DFT results

At the PBE+D3(BJ) level, a two-dimensional crystal of Mo1 Re1 S4 (space group Cm) (1 layer) shows an electron work function of 4.54 eV.

According to DFT-PBE, the (11-20) face of Al2 Co1 Ni2 Ti1 (space group P3m1) (4.1 Å film) has an electron work function of 4.62 eV.

According to DFT-PBE, the (110) face of Al1 Co2 Ta1 (space group P4/mmm) (5.9 Å film) has an electron work function of 4.13 eV.

According to DFT-PBE, the (100) surface of MnAs (space group Pnma) (10.8 Å film) has an electron work function of 4.72 eV.

According to DFT-PBE, the (001) face of Ni1 Pd1 Si2 (space group P2₁/m) (5.9 Å film) has an electron work function of 4.57 eV.

At the AM05 level, a film, in (001) orientation, of ordered PtGe₀.₅Si₀.₅ (about 7 Å thick (on the ordered crystal's own axes), with Sn for the outermost Ge) shows an electron work function of 4.50 eV.

As measured, C (graphene) has a work function of 4.5 eV (monolayer, undoped). At the r2SCAN+rVV10 level, a two-dimensional crystal of 3R graphite (C) (3 layers) (remark: doubtful) shows an electron work function of 4.36 eV.

According to rev-vdW-DF2, a two-dimensional crystal of Mo1 Re1 S8 W2 (space group Pm) (1 layer) has an electron work function of 4.03 eV.

According to DFT-r2SCAN, the (11-20) surface of Co2Al (space group P-3m1) (7.9 Å film) has an electron work function of 4.90 eV.

At the DFT (LDA) level, the (100) surface of FeB-type TiSi (space group Pnma) (6.5 Å film) shows an electron work function of 2.90 eV.

According to vdW-DF2, the (100) face of δ-Ni₃Sb (6.4 Å film) has an electron work function of 4.51 eV.

At the WC level, a two-dimensional crystal of ordered FeS₀.₅Te₀.₅ (remark: doubtful) shows an electron work function of 4.88 eV.

At the DFT-HSE06 level, the (010) face of orthorhombic InS (21.4 Å film) (remark: doubtful: the k-mesh, or the interpolation on it, may be too coarse) shows an electron work function of 4.27 eV.

Experiment gives IrSi (Pnma) a work function of 5.08 eV (photoemission in UHV). According to DFT (LDA), the (100) face of orthorhombic IrSi (8.4 Å film) has an electron work function of 5.09 eV.

At the DFT-PBE level, the (100) face of Bi1 O2 Y2 (space group I4/mmm) (3.9 Å film) shows an electron work function of 4.58 eV.

Experiment gives PdSe2 (puckered pentagonal layered, Pbca) a work function of 4.88 eV (film, 20 layers, Kelvin probe force microscopy). According to DFT-PBEsol, the (001) face of pyrite-type PdSe₂ (6.3 Å film) has an electron work function of 5.04 eV.